DFT results

GGA-PBEsol run on orthorhombic intermetallic SrLaPd6Au4 [Immm, orthorhombic] finished: bulk modulus B_0 = 133 GPa
HISS run on zircon-type scandium orthovanadate, external pressure of 4 GPa finished: calculated electronic band gap = 5.09 eV; vs measured: ScVO4 (I41/amd) at ambient pressure: optical gap 3.49 eV (77 K, lowest band of the luminescence excitation spectrum)
PBEsol+SOC run on tetragonal intermetallic TiCuAl2 [P4mm, tetragonal] finished: calculated electronic band gap = 0.00 eV
GGA-PBEsol run on tetragonal magnesium scandium zirconium oxide (MgSc2ZrO) [P4/mmm, tetragonal] finished: electronic DOS in a window of about ±0.4 eV centered on the Fermi energy = 0.630 states/eV per atom
RPA@r2SCAN run on hexagonal chromium diarsenide [P-6m2, hexagonal] finished: E_form = -0.08 eV per atom
LDA run on monoclinic K2N2F [C2/m, monoclinic] finished: electronic DOS in a window of about ±0.4 eV centered on the Fermi energy = 0.339 states/eV per atom
GGA-PBEsol run on orthorhombic Hg3CdSeTe3 [Pmm2, orthorhombic] finished: E_form = -0.21 eV per atom
r²SCAN run on B19 TiAu [Pmma, orthorhombic], (001)-plane biaxial strain: +0.5% (remark: doubtful: the average over energy may be far from the value at the Fermi level itself, and can even change the other way) finished: electronic DOS in a window of about ±0.2 eV centered on the Fermi energy = 0.745 states/eV per atom